| Crystal | Space group | Case | Method | Remark | Result | observed |
|---|---|---|---|---|---|---|
| cubic CuInSn | No. 216 | - | DFT-LDA | - | compression modulus 83 GPa | - |
| Sn2Ge2SSe3 | R3m | - | DFT (PBEsol) | doubtful: it relaxed to a cell whose proportions differ from the given one's by over 8% | compression modulus 48 GPa | - |
| trigonal CaCd7O8 | No. 156 | - | SevenNet-l3i5 (machine-learned potential) | - | frequency of the lowest Γ-point optical mode (negative values denote imaginary frequencies) 54.64 cm^-1 | - |
| Ag2SnSeTe2 | Cmc21 | - | GW (G₀W₀@r2SCAN) | - | computed electronic band gap 0.37 eV | - |
| tetragonal LaPd2GeSi | No. 107 | - | hybrid DFT (HSE06) | - | compression modulus 120 GPa | - |
| ZnTe | P6422 | +6.75% shear strain between [0001] and [1-100] | hybrid DFT (HSE06) | - | computed electronic band gap 1.24 eV | unstrained ZnTe (F-43m): band gap = 2.26 eV (bulk) |
| cubic ordered Mg0.75Zn0.25O | No. 215 | at 8 GPa | DFT (r2SCAN) | - | unit-cell edge length a 4.475 Å; crystal density 3.748 g/cm^3; ⟨dNN⟩ 1.934 Å; min. Mg–1NN distance 1.931 Å; distance from Mg to its farthest first-shell neighbor 1.931 Å; dilatation ΔV/V -5.198 % | - |
| tetragonal NbRuSi | No. 129 | - | TPSS | - | average volume per atom 15.2 Å3/atom | - |
| monoclinic ordered Cd0.75Hg0.25F2 | No. 6 | - | DFT (r2SCAN) | - | mean electronic dielectric constant ε∞ 3.057; directionally averaged long-wavelength refractive index 1.748 | - |
| cubic Li2PdAl | No. 216 | - | DFT (PBEsol) | - | crystal density 4.450 g/cm^3; ⟨dNN⟩ 2.613 Å; unit-cell edge length a 6.035 Å; average distance from the Al site to its 8 nearest neighbors 2.613 Å | a = 6.033 Å (diffraction) |
| rhombohedral ordered Ga0.8Al0.2P0.4As0.6 | No. 160 | - | DFT-LDA | - | hole effective mass (harmonic mean over directions) 0.129 m₀ | - |
| Ca2ZnPtN | P4/mmm | - | hybrid DFT (HSE06) | - | N(E) within ~0.2 eV of EF 0.363 states/eV per atom; Hill shear modulus 40.77 GPa; Hill Young's modulus EH 103.6 GPa; elastic stiffness coefficient c11 132.4 GPa; elastic stiffness coefficient c12 30.85 GPa; elastic stiffness coefficient c13 50.14 GPa | - |
| orthorhombic Sc2InN3 | No. 47 | - | PET-OMAD-S (machine-learned potential) | without LO-TO splitting | highest phonon wavenumber at q = 0 (without LO–TO splitting) 611 cm^-1 | - |
| tetragonal HfCr5Ga2 | No. 115 | - | HSE12s | - | N(E) within ~0.2 eV of EF 0.446 states/eV per atom | - |
| tetragonal NaAlSe2 | No. 122 | - | DFT (r2SCAN) | - | unit-cell edge length a 6.598 Å; lattice parameter c 9.617 Å; crystal density 3.298 g/cm^3; ⟨dNN⟩ 2.517 Å; mean nearest-neighbour (NN) distance of aluminum for a coordination number of 4 2.390 Å | - |
| tetragonal Hf3Fe2Ni | No. 123 | +1% uniaxial strain parallel to [100] | MACE-MPA-0 (machine-learned potential) | - | E(ε) − E(0) 0.888 meV/atom; tension-positive uniaxial stress 1.817 GPa | - |